Computed values

Formula & Symmetry & experimental value & Theory & Volume [Å³ per atom] \\
\hline
tetragonal LiAlSiSe$_4$ & I-4 & - & HSE12 & 24.1 \\
orthorhombic ZnTa$_2$O$_6$ & Imm2 & ZnTa2O6 (Pbcn): volume 11.32 Å³/atom (diffraction) & r2SCAN & 12.0 \\